Simulation summary

Crystal  Space group  System  Theory  Remark  Result  measured
NiPt₃Si₄  Pm  (001)-plane biaxial strain: +2%  PET-MAD-S 1.6 (machine-learned potential)  -  strain energy 8.378 meV atom⁻¹; average of the two in-plane principal stresses (tension taken as positive) 4.431 GPa  -
TiTaRu2  P4/mmm  -  MACE-MPA-0 (machine-learned potential)  -  average volume per atom 15.2 Å3/atom  -
AlGa₂SbAs₂  P3m1  -  PBEsol  -  formation energy from the elements -0.22 eV per atom  -
Ti₃Hf₂N₅  I4/mmm  +3.6% [001] uniaxial strain, lateral dimensions fixed  PBE  -  average nearest-neighbour interatomic distance 2.157 Å; distance from nitrogen to the closest atom in its first coordination shell 2.087 Å; longest N bond length in the first coordination shell 2.460 Å  -
mullite-type Al₄Bi₂O₉  -  (001)-plane biaxial strain: -2.25%  PBEsol  -  electron effective mass m* 0.56 mₑ  -
copper aluminum dioxide (CuAlO₂)  P3m1  -  SevenNet-0 (machine-learned potential)  -  lowest optical phonon frequency at Γ (imaginary shown as negative) 39.47 cm-1  -
kesterite AZTS  -  -  r2SCAN  -  speed of sound (shear waves, polycrystal) 1.891 km s⁻¹; Debye characteristic temperature from elastic data 223.3 K  -
AlGa₃As₄  P3m1  +1.5% [0001] uniaxial strain  LDA  -  theoretical E_g 0.29 eV  Ga0.75Al0.25As (alloy, F-43m): band gap 1.81 eV (film, 300 K, direct, reflectivity)
PdPtTi₂Si₄  Pm  at 10 GPa  r2SCAN  -  lattice parameter a 4.670 Å; b lattice parameter 3.707 Å; c-axis lattice parameter 6.417 Å; theoretical density 7.616 g/cc; average nearest-neighbour interatomic distance 2.397 Å; distance from palladium to the closest atom in its first coordination shell 2.388 Å  -
La₄P₂Se₃  P6̄m2  -  MACE-MPA-0 (machine-learned potential)  -  average volume per atom 31.9 Å3/atom  -
titanium(IV) carbide (TiC)  P6₃mc  -  PBEsol  -  electronic density of states near the Fermi level (within about 0.2 eV) 0.127 states/eV per atom  -
TiNbO4  I-4m2  +0.8% uniaxial strain along [110]  WC  -  average volume per atom 12.2 Å3/atom  -
ZrTiN2  P4/mmm  -  revTPSS  -  electronic density of states near the Fermi level (within about 0.2 eV) 0.396 states/eV per atom; mean carrier speed at the Fermi energy 7.608 10⁵ m/s  -
copper zinc tin selenide (Cu₂ZnSnSe₄)  I4̄2m  (001)-plane biaxial strain: +4.5%  PBE  doubtful  average of the two in-plane principal stresses (tension taken as positive) 2.611 GPa  -
As2S3  -  sheet, on the lattice of As2Se3  HSE06@PBE  -  theoretical E_g 1.31 eV  -
NiCoSr₃O₆  R3̄c  -  r2SCAN  -  magnetic moment per atom 0.27 Bohr magnetons per atom  -
AgGeF₆  P1̄  -  WC  -  formation energy from the elements -1.98 eV per atom  -
O3-lithium titanium disulfide  -  -  PET-OMat-S (machine-learned potential)  -  formation energy from the elements -1.42 eV per atom  -
magnesium germanium nitride (MgGeN₂)  P3m1  (0001)-plane biaxial strain: +1%  PET-MAD-S 1.6 (machine-learned potential)  -  lowest optical phonon frequency at Γ (imaginary shown as negative) 174.6 cm-1  -
wurtzite gallium monoarsenide  -  -  LDA  -  theoretical smallest direct gap 0.499 eV  GaAs (zincblende, F-43m): band gap 1.43 eV
GaIn₃P₂As₂  Pmm2  -  r2SCAN  -  theoretical smallest direct gap 0.647 eV  -
zirconium(IV) oxide (ZrO₂)  P4₂/nmc  (110)-plane biaxial strain: +2%  PBEsol  -  average volume per atom 11.4 Å3/atom  unstrained ZrO2 (P42/nmc): volume 11.13 Å³/atom (diffraction)
BiTl₃Se₃  R3m  -  PBE  -  electron effective mass m* 0.42 mₑ  -
WSTe  R3m  (0001)-plane biaxial strain: +0.5%  PBE+D3(BJ)  -  out-of-plane strain ε_⊥ for the (0001) orientation -0.286 %  -
TaTiTe₄  P3̄m1  -  r2SCAN+rVV10  -  average volume per atom 27.5 Å3/atom  -
SnSi₃  R3m  +4.5% biaxial strain parallel to (0001), zero out-of-plane strain  PBEsol  -  strain energy 48.64 meV atom⁻¹; average of the two in-plane principal stresses (tension taken as positive) 6.632 GPa  -
Ni₃FeLi₂O₈  R3̄m  +1.5% [0001] uniaxial strain  PET-OMat-S (machine-learned potential)  -  average volume per atom 9.8 Å3/atom  -
CuNi  P6̄m2  -  LDA  doubtful: the k-mesh, or the interpolation on it, may be too coarse  electronic density of states near the Fermi level (within about 0.2 eV) 0.828 states/eV per atom; mean carrier speed at the Fermi energy 3.480 10⁵ m/s  -
B2 cobalt monoaluminide  Pm3̄m  -  PBEsol  -  formation energy from the elements -0.63 eV per atom  formation enthalpy -108.4 kJ/mol (B2)
CdCu  Pm3̄m  -  r2SCAN  -  average volume per atom 15.7 Å3/atom  -
ZnCd₂SSe₂  I4̄m2  -  PBEsol  -  hole effective mass (harmonic mean over directions) 0.178 mₑ  -
gamma titanium monoaluminide  -  at 3 GPa  PBEsol  -  ΔV/V_0 -2.339 %  -